- Ti6Ge5 [#72]: r²SCAN volume 15.9 Å³/atom; vs expt.: volume = 16.00 Å³/atom (diffraction)
- TaOF3 [#71], spin-paired calculation: r²SCAN+rVV10 theoretical smallest direct gap 3.39 eV
- ThRuB2 [#62], (101)-oriented surface: GGA-PBE γ_surf 1.80 J/m²
- LaNiBi2 [P4/nmm], (100) surface, no spin: r²SCAN work function φ 3.63 eV
- BiRhF8 [P-1], (001) surface: r²SCAN+rVV10 IP 8.69 eV
- 30 µm thick 2H-AlN layer with a doping concentration of 2 × 10¹⁵ cm⁻³: GGA-PBEsol formation energy relative to the binaries 0.0 meV/atom
- cubic LaH3, (111)-oriented surface: r²SCAN+rVV10 IP 3.43 eV
- LiAc2Rh3 [R-3m], (10-11) surface, another cut: r²SCAN γ_surf 0.93 J/m²
- K4FeCrO8 [#11]: r²SCAN+U crystal density 2.84 g/cc, E_compound − E_competing phases 36 meV/atom
- DyNi2Sb2 [#129], (101)-oriented surface: r²SCAN r2SCAN molecular adsorption energy of CH4 -0.30 eV
- H2N–Si–NH–Si(O)–OCH3 surface dimer: Quantum ESPRESSO (PBE, equivalent core) O 1s chemical shift 0.55 eV, 2p core-level shift (CLS) of the left silicon atom 1.24 eV
- Hf2Ni [#140], (101)-oriented surface, spin-paired calculation: r²SCAN γ_surf 2.03 J/m²